Simulation summary

1. ordered SnS0.25Se0.25Te1.5 in Pm: PBEsol (remark: doubtful: the cells may differ in a second way, such as a distortion that only some of them made, so their differences needn't come from the stated change) mean density of states in a window of roughly ±0.4 eV centred on E_F 0.407 states/eV per atom
2. Au4Cr in I4/m, FM ordering: PBEsol mean density of states in a window of roughly ±0.4 eV centred on E_F 0.553 states/eV per atom, spin polarization P close to the Fermi level 38.89 %, maximum local spin moment 3.543 Bohr magnetons [observed: Au4Cr (Au4X structure, I4/m): ordered moment 3.2 μB (for Cr, literature magnetic measurement)]
3. VMoW2S8 in Pmm2, -1.5% biaxial strain parallel to (010): r²SCAN mean density of states in a window of roughly ±0.4 eV centred on E_F 0.227 states/eV per atom
4. Hf2CN in R-3m: PBEsol mean density of states in a window of roughly ±0.4 eV centred on E_F 0.222 states/eV per atom
5. Si2CGe in Cm, -2.4% uniaxial strain along [100]: GFN1-xTB (tight binding) mean density of states in a window of roughly ±0.4 eV centred on E_F 0.104 states/eV per atom, strain energy E_s 5.066 meV per atom, σ_uniaxial (tensile > 0) -4.191 GPa
6. SnTa3S6 in P63/mcm, -2.4% biaxial strain parallel to (11-20): PBEsol (remark: doubtful) mean density of states in a window of roughly ±0.4 eV centred on E_F 0.256 states/eV per atom
7. Re3MoS4Te4 in R3m, biaxially strained by +3% in the (0001) plane, cell otherwise fixed: LDA+SOC mean density of states in a window of roughly ±0.4 eV centred on E_F 0.274 states/eV per atom
8. ordered W0.25Mo0.75Se0.25Te1.75 in Pm, +1% strain applied along the [100] axis: PBE+D3(BJ) mean density of states in a window of roughly ±0.4 eV centred on E_F 0.358 states/eV per atom, strain energy E_s 0.919 meV per atom, σ_uniaxial (tensile > 0) 1.243 GPa